## LaO7ScSi2 [C2]
revTPSS results
remark: doubtful: it includes the strain energy of another functional's geometry
ΔE_f: -3.20 eV atom⁻¹

## Co [Fm-3m]
r²SCAN results
cell volume per atom: 10.8 Å³/atom
observed: volume = 11.17 Å³/atom (diffraction)

## tin molybdenum sulfide SnMoS4 [P-6m2], (0001) biaxial strain, ε = +2.4%
vdW-DF-C09 results
strain energy: 15.38 meV atom⁻¹
average in-plane normal stress (+ tensile, − compressive): 5.107 GPa

## lanthanum manganese cobalt germanide LaMnCoGe2 [I-4m2]
PBEsol results
remark: not the ground state
net magnetization: 0.45 μ_B/atom

## tungsten molybdenum iridium oxide WMoIrO9 [P4mm]
PBEsol results
ΔE_f: -1.55 eV atom⁻¹

## indium aluminum nitride InAl3N4 [P3m1]
r2SCAN+D3(BJ)-ATM results
cell volume per atom: 11.5 Å³/atom

## α-cristobalite GeO2 [P41212]
SevenNet-l3i5+D3(BJ) (machine-learned potential) results
cell volume per atom: 14.6 Å³/atom
observed: GeO2 (P42/mnm): volume = 9.23 Å³/atom (diffraction)

## indium gold oxide InAu3O2 [Pmma]
MACE-MPA-0 (machine-learned potential) results
cell volume per atom: 19.1 Å³/atom

## CdO3Si [C2/m]
HSE06@PBE results
calculated E_g: 3.88 eV
observed: CdO3Si (P21/c): band gap = 5.1 eV (powder, 10 K, synchrotron UV-VUV luminescence excitation edge)

## titanium vanadium oxide TiVO3 [R3c]
PBE results
remark: not the ground state
ΔE_f: -2.61 eV atom⁻¹

## zirconium sulfide ZrS2 [P42/nmc]
PBE results
density: 4.130 g cm⁻³
average nearest-neighbor distance ⟨d_NN⟩: 2.555 Å
unit-cell parameter a: 4.417 Å
lattice parameter c: 6.403 Å
S-site bond length averaged over the 2 nearest neighbours: 2.555 Å
observed: ZrS2 (phase not stated): density = 3.87 g/cm³ (hexagonal)

## hexagonal Mg2Ni, [0001] axis strained uniaxially by -1%
EAM (force field) results
remark: doubtful: it relaxed to a cell whose proportions differ from the given one's by over 8%
cell volume per atom: 19.1 Å³/atom
observed: unstrained Mg2Ni (P6222): volume = 17.17 Å³/atom (diffraction)

## GaBP2 [P3m1], +1.6% biaxial strain in the (0001) plane, other dimensions held
PBE+D3(BJ) results
calculated minimum direct energy gap: 0.809 eV

## potassium magnesium hydride K2MgH4 [I4/mmm]
r²SCAN results
lowest optical phonon frequency at Γ (imaginary shown as negative): 114.0 cm^-1
direction-averaged optical dielectric constant: 2.961
long-wavelength refractive index n_∞ averaged over polarisation directions: 1.721
n_e − n_o: -0.025

## lead strontium niobium oxide PbSrNb2O6 [P4/mmm]
PET-OMAD-S (machine-learned potential) results
cell volume per atom: 13.1 Å³/atom

## zirconium ruthenium nitride ZrRuN2 [R-3m]
PBE results
cell volume per atom: 10.7 Å³/atom

## Al2AsInP2 [Cm]
HSE06@PBE results
calculated minimum direct energy gap: 2.409 eV

## PtCoPd intermetallic [Imm2], in the unit cell of FeCoPd
PBEsol results
calculated E_g: 0.00 eV

## rhombohedral AlBiO3 [R3c]
PBE results
cell volume per atom: 11.5 Å³/atom

## MoWCo6 intermetallic [P-6m2]
PET-OMat-S (machine-learned potential) results
cell volume per atom: 11.5 Å³/atom

## gallium arsenide GaAs [Fm-3m], in the unit cell of InAs
RPBE results
density of electronic states g(E) within roughly 0.2 eV on either side of the Fermi level: 0.749 states/eV per atom
mean Fermi velocity ⟨v_F⟩: 7.935 10⁵ m/s

## palladium manganese nickel oxide Pd2MnNiO4 [C2/m]
HSE06 results
calculated E_g: 0.00 eV

## gallium telluride GaTe, free-standing 2D crystal
HSE06@PBE results
electron affinity χ: 3.48 eV

## CdMoO6Si [P312], [1-100] axis strained uniaxially by +3.6%
PBEsol results
unit-cell parameter a: 5.047 Å
lattice parameter c: 4.748 Å
density: 5.418 g cm⁻³
average nearest-neighbor distance ⟨d_NN⟩: 1.861 Å
shortest center-to-vertex distance in the Cd coordination polyhedron: 2.285 Å
maximum distance from Cd to its first-shell neighbors: 2.378 Å